DFT results

Mn₂Co₂N (#123) / AM05 / magnetic moment: 1.27 μ_B/atom
Ca₃FeGaO₆ (#167) / PBE+U / formation energy: -2.69 eV per atom
ZnGeN₂ (#187) / PBE / mean atomic volume: 11.5 A^3/atom [observed: ZnGeN2 (Pna21): volume = 11.40 Å³/atom (diffraction)]
Na₂OsBr₆ (#225) / LDA / magnetic moment: 0.12 μ_B/atom
TaWMoP₃ (#38), under uniaxial strain of +2.4% in the [100] direction, other dimensions fixed / PBEsol / mean nearest-neighbour distance: 2.485 Å / min. W–1NN distance: 2.475 Å / maximum first-shell W–neighbour separation r_max: 2.489 Å
TaN (P-62m), +1.5% biaxial strain in the (0001) plane / rVV10 / calculated E_gap: 0.00 eV [observed: unstrained TaN (ε, hexagonal, P-62m): band gap = 0 eV (a metal, no gap)]
Zn₃Ag₃AsP₂ (#174) / PBE / density of states within about 0.2 eV of the Fermi energy: 0.282 states/eV per atom
LaCo2B2 (I4/mmm), +1.6% biaxial strain in the (001) plane / LDA / mean atomic volume: 12.9 A^3/atom
1T-SnSe2 (P-3m1), -0.75% uniaxial strain along [1-100] / PET-OMat-S+D3(BJ) (machine-learned potential) (remark: without LO-TO splitting) / highest optical phonon frequency at Γ: 248 1/cm
TaNbN₂ (#44), (001) in-plane biaxial strain of -1.5% / LDA / E(ε) − E(0): 13.70 meV per atom / average in-plane stress (tensile positive): -14.27 GPa
RuMoSi₄ (#67) / LDA / density of states within about 0.4 eV of the Fermi energy: 0.186 states/eV per atom
GeSnS₂Se₂, two-dimensional structure, uniaxial strain of -2.4% parallel to the shortest primitive vector / PBEsol (remark: doubtful: the gap is so narrow that the bands may be crossed or inverted) / calculated E_gap: 0.12 eV
CrCoZnSi (#216), pressure: 6 GPa / PBE / magnetic moment: 0.75 μ_B/atom
ScGaAlN3 (P3m1), on the lattice of ScInAlN3 / GW (G0W0@PBE) / calculated direct band gap: 2.851 eV
CrN (#139), (100) in-plane biaxial strain of -1.2% / PBEsol / magnetic moment: 0.00 μ_B/atom
Fe₃WSb₄ (#10) / MACE-MPA-0 (machine-learned potential) / Hill-averaged shear modulus GH: 48.00 GPa / VRH-averaged elastic modulus E: 124.8 GPa
KLaRu₂O₆ (#123) / SevenNet-0 (machine-learned potential) / softest optical mode frequency at q = 0 (negative if unstable): 67.75 1/cm
L12 Fe3Pd (Pm-3m) / revPBE / magnetic moment: 2.12 μ_B/atom
RbSrLaTeO₆ (#216), (111)-plane biaxial strain: +1.6%, cell clamped out of plane / HSE06@PBE (remark: doubtful: the cells may differ in a second way, such as a distortion that only some of them made, so their differences needn't come from the stated change) / calculated direct band gap: 4.593 eV
TaGeSi (#153), (112̄0) in-plane biaxial strain of +1% / MACE-MPA-0 (machine-learned potential) / E(ε) − E(0): 4.304 meV per atom / average in-plane stress (tensile positive): 4.414 GPa
Fe₄CoPt₅ (#123) / PBEsol / magnetic moment: 1.51 μ_B/atom
Li2TaNbO6 (R-3), at 7.5 GPa / HSE06@PBE / calculated direct band gap: 4.955 eV
monoclinic ZrO2 (P21/c), -0.5% biaxial strain in the (010) plane / PBE / E(ε) − E(0): 0.582 meV per atom / average in-plane stress (tensile positive): -1.264 GPa
Pb₆S₅Se (#12), pressure: 1 GPa / TPSS / mean atomic volume: 26.6 A^3/atom
Sc2SeTe2, sheet, +1.2% uniaxial strain in its plane, at right angles to a shortest lattice vector / HSE06 (remark: doubtful) / VBM depth below vacuum: 5.71 eV
La₂YSc₃O₉ (#123) / MACE-MPA-0 (machine-learned potential) / mean atomic volume: 13.3 A^3/atom
Mg₅ZnO₆ (#187) / PBE / average electron effective mass: 0.35 mₑ
NaCuO₂ (#123) / PBEsol / formation energy: -0.80 eV per atom
Ba₃SnTi₂O₉ (#123) / PBEsol / formation energy: -2.88 eV per atom
Al₇P₂As₅ (#160) / GFN1-xTB (tight binding) / C44: 26.17 GPa / Poisson's ratio (Voigt–Reuss–Hill average): 0.304 / empirical-model Hv: 4.624 GPa / isotropic aggregate VP: 5.620 km s⁻¹ / transverse wave speed cT in a polycrystalline solid: 2.982 km s⁻¹ / elastic-constant Debye temperature TD: 356.6 K
Zn₃SSe₂ (#156) / PET-MAD-S 1.6+D3(BJ) (machine-learned potential) / formation energy: -0.91 eV per atom
V₃GeN (#63), pressure: 2.5 GPa / r2SCAN / mean atomic volume: 11.6 A^3/atom